{"formula": "TiTaWCu", "sg": "F-43m", "xc": "SCAN+rVV10", "calculated VBM–CBM gap [eV]": 0.00}
{"formula": "tetragonal LuScZnIn", "sg": "I4/mmm, #139", "case": "(110) in-plane biaxial strain of -3%", "xc": "DFT-HSE06", "calculated VBM–CBM gap [eV]": 0.00}
{"formula": "orthorhombic LaAg2Si2", "sg": "Fmmm, #69", "xc": "DFT-HSE06", "calculated VBM–CBM gap [eV]": 0.00}
{"formula": "tetragonal Rh3Sn", "sg": "I4/mmm, #139", "case": "(100) in-plane biaxial strain of -2%", "xc": "rMS-RPBEl", "calculated VBM–CBM gap [eV]": 0.00}
{"formula": "La6AsP3Se2", "sg": "C2", "case": "+2.4% biaxial strain in the (100) plane", "xc": "DFT-HSE06", "calculated VBM–CBM gap [eV]": 0.00}
{"formula": "trigonal RuIrNiAl3", "sg": "P3m1, #156", "case": "lattice fixed to that of RuCoNiAl3", "xc": "HSE12s", "calculated VBM–CBM gap [eV]": 0.00}
{"formula": "orthorhombic V2TaSn", "sg": "Cmcm, #63", "xc": "BEEF-vdW", "calculated VBM–CBM gap [eV]": 0.00}
{"formula": "tetragonal Ba2HfS4", "sg": "I4/mmm, #139", "case": "(001) in-plane biaxial strain of -0.75%", "xc": "DFT-PBEsol", "calculated VBM–CBM gap [eV]": 0.69}
{"formula": "SnTeS4", "sg": "P2/m", "xc": "DFT-HSE06", "calculated VBM–CBM gap [eV]": 1.29}
{"formula": "monoclinic BaHBrCl", "sg": "Pm, #6", "case": "(001) in-plane biaxial strain of -1%", "xc": "DFT-r2SCAN", "calculated VBM–CBM gap [eV]": 5.59}
{"formula": "CdGaAsS", "sg": "R3m", "case": "+2% biaxial strain in the (0001) plane", "xc": "rSCAN", "calculated VBM–CBM gap [eV]": 0.84}
{"formula": "cubic lithium oxide", "sg": "Fm-3m, #225", "case": "+0.5% [001] uniaxial strain", "xc": "PBEsol+D3(BJ)", "calculated VBM–CBM gap [eV]": 4.94, "measured": "unstrained Li2O (Fm-3m): band gap 8.0 eV"}